Computed values

Task: estimate the PBE0 result for EuIr2Si2 (space group #139).
Answer: V/N 17.2 Å^3/atom
Experiment gives EuIr2Si2 (I4/mmm) a volume of 16.78 Å³/atom (diffraction).

Q: What does optB88-vdW give for MgZn2-type HfMn2?
A: The V/N is 13.9 Å^3/atom.
As measured, it has a volume of 14.79 Å³/atom (diffraction).

Task: estimate the r2SCAN result for AuCl3 (space group #14).
Answer: V/N 27.9 Å^3/atom
When it is measured, the volume is 26.81 Å³/atom (diffraction).

Task: estimate the r²SCANh result for HfAg (space group #129).
Answer: V/N 19.4 Å^3/atom

Q: What does r²SCAN0 give for rhombohedral As (remark: it relaxed far from the starting structure)?
A: The V/N is 28.5 Å^3/atom.
Measurements on As (R-3m) find a volume of 21.30 Å³/atom (4 K, diffraction).

Task: estimate the BLYP result for SrCrO4 (space group P21/c).
Answer: V/N 15.5 Å^3/atom
As measured, it has a volume of 14.26 Å³/atom (diffraction).

Q: What does BEEF-vdW give for demicheleite-(Cl) (BiSCl)?
A: The V/N is 29.6 Å^3/atom.
In experiments on it, the volume is 25.79 Å³/atom (diffraction).

Task: estimate the SCAN result for CsYZnSe3 (space group #63).
Answer: V/N 30.3 Å^3/atom
Measurements on it find a volume of 29.82 Å³/atom (153 K, diffraction).

Task: estimate the LDA result for YGa2 (space group #191).
Answer: V/N 19.5 Å^3/atom
In experiments on YGa2 (P6/mmm), the volume is 21.05 Å³/atom (diffraction).

Q: What does MACE-MPA-0 (a learned potential that was trained on PBE), at its own relaxed structure and not DFT's give for SrB4O7 (space group #31)?
A: The V/N is 8.7 Å^3/atom.
Experimentally, it has a volume of 8.37 Å³/atom (diffraction).

Q: What does r²SCAN0 give for CsAg5Te3 (space group P42/mnm)?
A: The V/N is 28.2 Å^3/atom.
Measurements on it find a volume of 27.51 Å³/atom (diffraction).

Task: estimate the RPBE result for CsSmCdSe3 (space group #63).
Answer: V/N 36.1 Å^3/atom
In experiments on CsSmCdSe3 (Cmcm), the volume is 31.66 Å³/atom (153 K, diffraction).

Q: What does vdW-DF2 give for orthorhombic InVO4?
A: The V/N is 14.7 Å^3/atom.
When it is measured, the volume is 13.53 Å³/atom (diffraction).

Task: estimate the BLYP result for Ag2WO4 (space group #34).
Answer: V/N 15.5 Å^3/atom

Q: What does PBE give for monoclinic Sm2O3?
A: The V/N is 15.3 Å^3/atom.
Measurements on it find a volume of 14.97 Å³/atom (diffraction).

Q: What does PET-OMATPES (a learned potential that was trained on r²SCAN), at its own relaxed structure and not DFT's give for L12 TaRh3 (space group Pm-3m)?
A: The V/N is 14.5 Å^3/atom.
Measurements on it find a volume of 14.38 Å³/atom (diffraction).

Q: What does PBE+D3 give for PtAs2 (space group Pa-3)?
A: The V/N is 17.9 Å^3/atom.
Experimentally, it has a volume of 17.71 Å³/atom (diffraction).

Task: estimate the PBEsol result for double perovskite Ba2MgWO6 (space group #225).
Answer: V/N 13.1 Å^3/atom
As measured, it has a volume of 13.35 Å³/atom (diffraction).

Q: What does MACE-MPA-0 (a learned potential that was trained on PBE), at its own relaxed structure and not DFT's give for alpha-BeCl2 (space group #72)?
A: The V/N is 28.9 Å^3/atom.
In experiments on it, the volume is 22.58 Å³/atom (diffraction).

Task: estimate the RPBE result for Gd3Ga5O12 (space group #230).
Answer: V/N 12.6 Å^3/atom
In the lab, Gd3Ga5O12 (Ia-3d) shows a volume of 11.87 Å³/atom (diffraction).

Task: estimate the r²SCAN+D3 result for scheelite SrWO4 (space group #88).
Answer: V/N 14.5 Å^3/atom

Task: estimate the r²SCAN+D3 result for monoclinic WO2.
Answer: V/N 11.0 Å^3/atom
Measurements on it find a volume of 11.09 Å³/atom (diffraction).

Task: estimate the LDA result for Re2C (space group #194).
Answer: V/N 11.2 Å^3/atom

Task: estimate the RPBE result for BaTi5O11 (space group #14).
Answer: V/N 12.6 Å^3/atom
When it is measured, the volume is 11.77 Å³/atom (diffraction).